According to r²SCAN+rVV10, CsTlF2 in Fm-3m has a theoretical direct band gap of 5.21 eV.
According to HSE06, In₂Cu₃Sr₄P₅ in P-6m2 has a theoretical electronic band gap of 0.7 eV.
At the r²SCAN level, Hg₂Ba₂As in R-3m shows a plasma frequency anisotropy ω_p,mid/ω_p,max along the principal axes of 1.
At the PBEsol, at 300 K with vibrations level, NbZrSi in I4/mmm shows a V(300 K) from PBEsol including phonons of 17.79 Å³ per atom.
According to r²SCAN+rVV10, TiCsOF₃ in Pmmm has a mean atomic volume of 16 Å³ per atom.
According to r²SCAN, Pb₃Y in Pm-3m has a theoretical electronic band gap of 0.0 eV. When it is measured, the band gap is 0 eV (L1_2, a metal, no gap).
At the HSE06 level, LaFrO₂ in P4/nmm shows a theoretical electronic band gap of 3.8 eV.
At the r²SCAN level, PbLiP in P6₃mc shows a ΔH_f of -0.3 eV atom⁻¹.
According to r²SCAN, RuCoP₂ in Pmn2₁ has a density ρ of 7.35 g/cm^3, a cohesive energy per atom of 5.01 eV atom⁻¹ and a density of states at the Fermi energy of 0.235 per eV per atom.
At the LDA level, GaZnY in P-6m2 shows a density ρ of 6.63 g/cm^3 and a density of states at the Fermi energy of 0.14 per eV per atom.
According to r²SCAN+rVV10, LaAgOS in P4/nmm has a density ρ of 6.62 g/cm^3, a formation energy with respect to competing phases of -28 meV atom⁻¹ and a cohesive energy per atom of 5.59 eV atom⁻¹. In the lab, it shows a density of 6.3 g/cm³ (directly measured, not from X-ray cell, measured density).
At the r²SCAN+rVV10 level, Tl₂Se₃Cl₂ in C2 shows a frequency of the softest optical mode at the Brillouin-zone center of 25 cm^-1 and a wavenumber of the highest vibrational mode at the Brillouin zone center with TO–LO splitting of 256 cm^-1.
According to at 1550 nm, r²SCAN carried to HSE06's gap by Miller's rule, ordered K₀.₅Na₀.₅SbS₂ in P1 (wavelength: 1550) has a highest phase-matchable effective SHG coefficient at 1550 nm of 5.70 pm/V, a nonlinear optical figure of merit d²/n³ for phase matching at 1550 nm of 2.65 pm²/V², a Kurtz–Perry effective NLO coefficient d_KP at a fundamental wavelength of 1550 nm of 24.04 pm/V and a co-polarized second-harmonic d coefficient at 1550 nm along the optimal direction of 54.83 pm/V.
According to r²SCAN, BiGeTe in P4/nmm has a ΔH_f of 0.1 eV atom⁻¹.
According to r²SCAN, cubic CsPbF3 in Pm-3m has a mean atomic volume of 23 Å³ per atom. Experimentally, it has a volume of 22.12 Å³/atom (diffraction).
At the r²SCAN, with a core hole level, Au₄Cs in P-6m2 (element: Au) shows a site-averaged gold 4f7/2 XPS binding energy calculated with a core hole of 83.90 eV and a span of 4f7/2 XPS binding energies over all gold sites of 0.06 eV.
At the r²SCAN level, NbInSrBaO₆ in F-43m shows a magnetization M of 0.0 Bohr magnetons per atom.
According to GGA-PBEsol, NiMgGe in P4/nmm has a bulk resistivity at room temperature of 15 uOhm cm.
At the anisotropic Eliashberg theory in PBEsol level, AlCa₂Ge₂ in P4/mbm shows a superconducting transition temperature from anisotropic Eliashberg theory of 7.0 K.
According to r²SCAN+rVV10, anti-K2NiF4-type Ca₄As₂O has a ΔH_f of -2.0 eV atom⁻¹.
According to r²SCAN, Li5Nb5W3O24 in R3 (remark: without LO-TO splitting) has a top zone-centre optical mode of 980 cm^-1.
At the r²SCAN level, RhAs₂ in P2₁/c shows a high-frequency relative permittivity of 24.86, a frequency of the softest optical mode at the Brillouin-zone center of 103 cm^-1 and a maximum phonon frequency ω_max of 299 cm^-1.
At the PBEsol, for one domain at 0 K level, K₂GeO₃ in Cmc2₁ shows a magnitude of the longitudinal piezoelectric coefficient d_33 along c of 5.2 pC/N.
According to r²SCAN+rVV10, BeN₃Cl in Pnna has a ΔH_f of -0.4 eV atom⁻¹.